At the rigid-ion Morse (force field) level, t-ZrO<sub>2</sub> ((001) in-plane biaxial strain of -2.4%) (remark: doubtful) shows a lowest zone-centre optic mode frequency (negative when imaginary) of 483.6 cm⁻¹.
According to DFT (PBEsol), Hf<sub>2</sub>TiSiO<sub>8</sub> in I-4m2 (+1.2% shear deformation between [110] and [001]) has a lowest zone-centre optic mode frequency (negative when imaginary) of 112.1 cm⁻¹, a direction-averaged optical dielectric constant of 4.508 and a directionally averaged long-wavelength refractive index of 2.123.
At the r2SCAN meta-GGA level, InC in P6<sub>3</sub>mc (keeping the InN lattice) shows a lowest zone-centre optic mode frequency (negative when imaginary) of 71.56 cm⁻¹.
At the SevenNet-0 (machine-learned potential) level, SrCa6Ge in P4/mmm shows a lowest zone-centre optic mode frequency (negative when imaginary) of 13.49 cm⁻¹.
At the DFT (PBEsol) level, AgCoO2 in R-3m (-0.75% uniaxial strain along [0001]) shows a lowest zone-centre optic mode frequency (negative when imaginary) of 90.35 cm⁻¹.
At the PET-OMAD-S (machine-learned potential) level, IrAgCdSn in P21 shows a lowest zone-centre optic mode frequency (negative when imaginary) of 29.53 cm⁻¹.
According to MACE-MPA-0 (machine-learned potential), ZrTaSi<sub>2</sub> in P4/mmm has a lowest zone-centre optic mode frequency (negative when imaginary) of 75.35 cm⁻¹.
At the DFT (PBE) level, zinc-blende CuCl in F-43m (+0.75% biaxial strain in the (110) plane) shows a lowest zone-centre optic mode frequency (negative when imaginary) of 125.0 cm⁻¹.
According to DFT (PBE), beta-Si<sub>3</sub>N<sub>4</sub> in P6<sub>3</sub>/m ((0001) in-plane biaxial strain of -0.75%) has a lowest zone-centre optic mode frequency (negative when imaginary) of 171.7 cm⁻¹ and a direction-averaged optical dielectric constant of 4.265. In experiments on unstrained Si3N4 (P63/m), the electronic permittivity is 4.
According to DFT (PBE), YScInN3 in I4mm (-2% biaxial strain in the (100) plane) has a lowest zone-centre optic mode frequency (negative when imaginary) of 90.76 cm⁻¹.
According to PET-OMat-S (machine-learned potential), Ta<sub>2</sub>W<sub>4</sub>CN<sub>5</sub> in P3m1 has a lowest zone-centre optic mode frequency (negative when imaginary) of 66.43 cm⁻¹.
At the DFT-LDA level, BaPb3 in Pm-3m shows a lowest zone-centre optic mode frequency (negative when imaginary) of -35.82 cm⁻¹.
According to DFT (PBE), HgZnTe<sub>2</sub> in R3m has a lowest zone-centre optic mode frequency (negative when imaginary) of 25.22 cm⁻¹.
According to DFT (PBEsol), Sc3In2N5 in Immm has a lowest zone-centre optic mode frequency (negative when imaginary) of 111.8 cm⁻¹.
At the SevenNet-0 (machine-learned potential) level, alpha-LiAlO<sub>2</sub> shows a lowest zone-centre optic mode frequency (negative when imaginary) of 226.9 cm⁻¹.
At the r2SCAN meta-GGA level, Be<sub>3</sub>ZnS<sub>3</sub>Se in R3m shows a lowest zone-centre optic mode frequency (negative when imaginary) of 70.92 cm⁻¹, a direction-averaged optical dielectric constant of 5.287, a directionally averaged long-wavelength refractive index of 2.299 and a birefringence n<sub>∥</sub> − n<sub>⊥</sub> relative to the optic axis of 0.020.
At the SevenNet-0 (machine-learned potential) level, Ti<sub>2</sub>W<sub>2</sub>Co<sub>5</sub>Ni in P4/mmm shows a lowest zone-centre optic mode frequency (negative when imaginary) of 55.39 cm⁻¹.
At the rev-vdW-DF2 level, TiW<sub>2</sub>NbSi<sub>4</sub> in Pmm2 shows a lowest zone-centre optic mode frequency (negative when imaginary) of 49.70 cm⁻¹.
According to CHGNet 0.3.0 (machine-learned potential), AlBNAs in R3m ((0001) in-plane biaxial strain of -2.25%) has a lowest zone-centre optic mode frequency (negative when imaginary) of 109.7 cm⁻¹.
At the DFT (PBE) level, BaSrTiSnO6 in Pmmm shows a lowest zone-centre optic mode frequency (negative when imaginary) of -261.2 cm⁻¹.
At the GFN1-xTB (tight binding) level, SnGe9 in Imm2 shows a lowest zone-centre optic mode frequency (negative when imaginary) of 44.21 cm⁻¹.
According to DFT-LDA, SnCdSSe in R3m has a lowest zone-centre optic mode frequency (negative when imaginary) of 72.31 cm⁻¹.
At the DFT (PBEsol) level, a freestanding sheet of NbSe<sub>2</sub> shows a lowest zone-centre optic mode frequency (negative when imaginary) of 128.0 cm⁻¹.
According to DFT (PBEsol), TiHfO4 in F-43m (on the lattice of GeHfO4) has a lowest zone-centre optic mode frequency (negative when imaginary) of -146.9 cm⁻¹, a direction-averaged optical dielectric constant of 2.700, a directionally averaged long-wavelength refractive index of 1.643 and a birefringence n<sub>∥</sub> − n<sub>⊥</sub> relative to the optic axis of 0.000. As measured, TiHfO4 (orthorhombic, Pbcn) has a refractive index of 2.2 (film, at 550 nm, annealed, XPS Hf:Ti 0.38:0.62).